Co₁₆Nb₁₅TiGe₁₂Si₄ (space group I4̄3m, No. 217) / DFT-r2SCAN / formation enthalpy: -0.5 eV/atom
iron(III) arsenate (FeAsO₄) (space group P1̄, No. 2) / r2SCAN+U+rVV10 / formation enthalpy: -1.5 eV/atom; vs measured: FeAsO4 (P21/c): formation enthalpy -899 kJ/mol, or -1.553 eV/atom (298.15 K, calorimetry)
ilmenite-type SnTiO₃ / r2SCAN+U+rVV10 / formation enthalpy: -2.6 eV/atom
MgNa₃P₂O₆N (space group C222₁, No. 20) / r2SCAN+rVV10 / formation enthalpy: -2.3 eV/atom
RbPb2I5 (space group I4/mcm) / vdW-DF3-opt2 / formation enthalpy: -0.9 eV/atom
Pt₇Sc₁₆Ge₈ (space group Pm, No. 6) / DFT-r2SCAN / formation enthalpy: -1.1 eV/atom
AuPt₂Bi₂Te₄ (space group C2/m, No. 12) / r2SCAN+D4 / formation enthalpy: -0.3 eV/atom
L21 InTiPd₂ / DFT-r2SCAN / formation enthalpy: -0.6 eV/atom
InAu (space group Fm3̄m, No. 225) / DFT-r2SCAN / formation enthalpy: -0.2 eV/atom; vs measured: InAu (phase not stated): formation enthalpy -10.8 kcal/mol, or -0.234 eV/atom (298.15 K)
Al₄Os₃RuSi₂ (space group Amm2, No. 38) / DFT-r2SCAN / formation enthalpy: -0.6 eV/atom
Hf₃GaGd₂N₃ (space group Cmcm, No. 63) / DFT-r2SCAN / formation enthalpy: -1.5 eV/atom
Pt₃TlO₄ (space group Fm3̄m, No. 225) / DFT-r2SCAN / formation enthalpy: -0.7 eV/atom
V₄Co₃CaO₁₂ (space group P1, No. 1) / r2SCAN+U / formation enthalpy: -2.2 eV/atom
Ir₄TaGe (space group P2₁/m, No. 11) / DFT-r2SCAN / formation enthalpy: -0.5 eV/atom
W7Mo (space group Im-3m) / DFT-r2SCAN / formation enthalpy: 0.0 eV/atom
ZnMg₂Rb₃As₃ (space group Pmmn, No. 59) / HSE06+D3 / formation enthalpy: -0.7 eV/atom
Hf6MnRu5 (space group Immm) / DFT-r2SCAN / formation enthalpy: -0.7 eV/atom
Nb₄RbO₁₀ (space group C2/m, No. 12) / DFT-r2SCAN / formation enthalpy: -2.8 eV/atom
BiLi₂SbS₄ (space group Pmn2₁, No. 31) / r2SCAN+D4 / formation enthalpy: -0.8 eV/atom
CuLaO₂ (space group P6₃/mmc, No. 194) / DFT-PBEsol / formation enthalpy: -2.3 eV/atom
PdCs₂Se₂ (space group P2₁/m, No. 11) / r2SCAN+rVV10 / formation enthalpy: -1.0 eV/atom
Fe₂O₅Te (space group P1̄, No. 2) / r2SCAN+U / formation enthalpy: -1.4 eV/atom
Co₇PbF₁₆ (space group C2, No. 5) / r2SCAN+U / formation enthalpy: -2.3 eV/atom
CrAl₁₆Pb₇Se₁₆S₁₆ (space group P2, No. 3) / HSEsol / formation enthalpy: -1.0 eV/atom
Ba₃Si₄Se (space group Pnma, No. 62) / DFT-r2SCAN / formation enthalpy: -0.9 eV/atom
AlLi₂CsO₃ (space group Ama2, No. 40) / DFT-r2SCAN / formation enthalpy: -2.4 eV/atom
ordered Cs₀.₅Rb₀.₅InF₃ (space group Pc, No. 7) / r2SCAN+rVV10 / formation enthalpy: -2.7 eV/atom
V₄Mg₄SiP₁₅O₄₈ (space group P1, No. 1) / r2SCAN+U / formation enthalpy: -2.6 eV/atom
LiAlNb2Se4Cl3 (space group R3) / optB86b-vdW / formation enthalpy: -1.2 eV/atom
Ga₅Bi₃O₁₂ (space group Ia3̄d, No. 230) / r2SCAN+rVV10 / formation enthalpy: -1.8 eV/atom
GaZn₁₅Mg₁₅KTe₃₂ (space group P1, No. 1) / HSEsol / formation enthalpy: -0.8 eV/atom
CsY30N30 (space group Fmmm) / DFT-PBEsol / formation enthalpy: -1.7 eV/atom